Calculated properties

PBEsol gives InGaAl2N4 [P3m1] (-1% uniaxial strain along [1-100]) a computed band gap of 1.17 eV.
PBE+D3(BJ) predicts that Mo3WS5Se3 [P3m1] (-0.8% biaxial strain in the (0001) plane) has a computed band gap of 0.61 eV.
GW (G0W0 from PBE) predicts that half-Heusler TiNiSi (-1.2% biaxial strain in the (110) plane) has a computed band gap of 1.05 eV.
r2SCAN predicts that Ca3Au8 [Im-3m] (at 4.5 GPa) has a computed band gap of 0.00 eV.
r2SCAN predicts that MgZnW2O8 [P2] has a computed band gap of 3.32 eV.
Experimentally, ZnS (β (cubic)) has a band gap of 3.6 eV (direct). PBE predicts that 24R-ZnS has a computed band gap of 2.04 eV.
In experiments on MgCu2 (Fd-3m) at ambient pressure, the band gap is 0 eV (metallic, no gap). r2SCAN gives MgCu2 [Fd-3m] (at 10 GPa) a computed band gap of 0.00 eV.
GFN1-xTB (tight binding) predicts that a sheet of W2NbS3Se3 has a computed band gap of 0.00 eV.
AM05 gives CuPt-ordered GaAlAs2 [R3m] (at 1.5 GPa) a computed band gap of 0.76 eV.
PBE gives monoclinic Na2CO3 a computed band gap of 3.90 eV.
PBEsol gives Ru5Cu2Al3 [P2/m] (at 5 GPa) a computed band gap of 0.00 eV.
PBE0 predicts that wolframite-type ScTaO4 has a computed band gap of 6.48 eV.
GW (G0W0 from PBEsol) gives SnC7 [P-43m] a computed band gap of 2.39 eV.
HSE06 predicts that Be4CdS5 [I-4m2] has a computed band gap of 3.81 eV.
PBE0 predicts that AlBN2 [P-6m2] has a computed band gap of 4.23 eV.
In experiments on Si (Fd-3m), the band gap is 1.12 eV (diamond cubic, 300 K, absorptance spectroscopy with Tauc analysis). HSE06 gives Si a computed band gap of 1.17 eV.